DFT results

At the evGW0@r2SCAN level, cadmium diphosphide (Pna21) shows a calculated direct gap E_g,dir of 2.509 eV. Measurements on CdP2 (P43212) find a band gap of 2.02 eV (single crystal, 293 K).
According to PET-OMAD-S (machine-learned potential), ordered AgGaS0.5Te1.5 (P3m1) (remark: doubtful: it includes the strain energy of another functional's geometry) has a formation energy of 0.0 eV per atom.
According to HSE06, HfTiN2S (I4mm) ((001)-plane biaxial strain: +0.5%) has an a-axis length of 3.889 angstrom, a c lattice constant of 12.10 angstrom, a D_calc of 5.197 g/cm3, an average nearest-neighbor distance ⟨d_NN⟩ of 2.090 angstrom, a shortest Ti–neighbor distance in the first coordination shell of 2.042 angstrom and a maximum distance from Ti to its first-shell neighbors of 2.225 angstrom.
At the PET-MAD-S 1.6+D3(BJ) (machine-learned potential) level, ordered AuSI0.25Br0.75 (P1) shows a Hill-averaged shear modulus G_H of 12.20 GPa, a Young's modulus (Voigt–Reuss–Hill average) of 31.08 GPa, an ω_max(Γ) of the simulation cell of 415.3 1/cm, a ΔE_mix vs. P-1 AuSBr and P-1 AuSI of 0.338 meV per atom, a Hill-averaged Poisson ratio of 0.274 and a longitudinal sound speed in the polycrystalline material of 2.417 km s⁻¹.